formula, space group, experiment, functional, remark, bulk modulus [GPa]
ordered AlSb₀.₇₅As₀.₂₅, P4̄3m, -, DFT-PBEsol, -, 58
gallium sulfide Ga₂S₃, R3̄c, "Ga2S3 (Cc): bulk modulus = 47 GPa (powder, high-pressure X-ray diffraction)", PET-OMat-S (machine-learned potential), -, 83
sphalerite (ZnS), -, bulk modulus = 76.37 GPa (zincblende), BLYP, doubtful: the differences between the cells may be largely numerical noise or rounding, 47
indium gallium nitride In₂GaN₃, Cmc2₁, -, GFN1-xTB (tight binding), -, 84
Hf₄NbC₃N₂, Imm2, -, PET-OMAD-S (machine-learned potential), -, 249
ordered Sn₀.₂Si₀.₁Ge₀.₇, Cm, -, MACE-MPA-0 (machine-learned potential), -, 63
indium gallium aluminum antimonide In₂GaAlSb₄, P4̄2m, -, PET-OMAD-S (machine-learned potential), -, 44
corundum-type In₂O₃, -, bulk modulus = 215.1 GPa (hexagonal), DFT-PBE, -, 150
In₂GaAlAs₃P, Cm, -, DFT-PBEsol, -, 66
InAlSe3, Cc, -, DFT-PBEsol, -, 27
Ta, Im-3m, bulk modulus = 200 GPa (bcc), DFT-PBEsol, -, 208
scandium yttrium indium oxide Sc₂YInO₆, R3, -, DFT (LDA), -, 178
MgGeO₃, C2/m, "MgGeO3 (ilmenite, R-3): bulk modulus = 187 GPa (powder, isothermal, K' assumed 4, cubic anvil press XRD)", DFT-PBEsol, -, 145
Mg₂GeSiN₄, P2₁, -, DFT-PBEsol, -, 166
In₃P₂As, P3̄m1, -, DFT-PBEsol, -, 81
Nb-Mo-Al compound NbMo₂Al, Ama2, -, PET-MAD-S 1.6 (machine-learned potential), -, 177